AlSc4N5 (I4/m) by GLLB-SC => calculated minimum vertical band gap 2.436 eV
MgS (Fm-3m), on the lattice of MgSe by GW (G0W0@PBE) => calculated minimum vertical band gap 3.797 eV
Cs2HF (R-3m), +2.4% strain along [0001], no Poisson relaxation by HSE06@PBE => calculated minimum vertical band gap 4.389 eV
wurtzite AlP (P63mc) by hybrid DFT (HSE06) => calculated minimum vertical band gap 3.323 eV [measured: AlP (zincblende, F-43m): smallest direct gap = 3.63 eV (at zone centre, extrapolated to 0 K)]
NaO (Immm), -2.4% biaxial strain in the (010) plane by HSE06@PBE => calculated minimum vertical band gap 4.051 eV
Ta2O5 (Cmmm) by HSE06@PBE => calculated minimum vertical band gap 4.517 eV [measured: Ta2O5 (Amm2): band gap = 4.0 eV (powder, diffuse reflectance)]
CaSO4 (Pmn21) by HSE03 => calculated minimum vertical band gap 8.023 eV
InGaS2 (P3m1) by PBE+D3(BJ) => calculated minimum vertical band gap 1.007 eV
GaAlO3 (R3), +3% (0001) biaxial strain by PBE+D3 => calculated minimum vertical band gap 3.408 eV [measured: GaAlO3 (alloy, R-3c): band gap = 6.45 eV (film, XPS energy-loss onset)]
BaAgAs (P63/mmc) by PBE+D3(BJ) (remark: doubtful: the gap is so narrow that the bands may be crossed or inverted) => calculated minimum vertical band gap 0.027 eV
WMoSe3Te (P3m1), uniaxial [0001] strain of -2.4% by GW (G0W0@PBE) => calculated minimum vertical band gap 1.564 eV
WMoS4 (P-6m2), -3% (0001) biaxial strain by GFN1-xTB (tight binding) (remark: doubtful: it relaxed to a cell whose proportions differ from the given one's by over 8%) => calculated minimum vertical band gap 1.533 eV [measured: unstrained Mo0.5W0.5S2 (alloy, 2H, P63/mmc): smallest direct gap = 1.94 eV (80 K, reflectance spectroscopy)]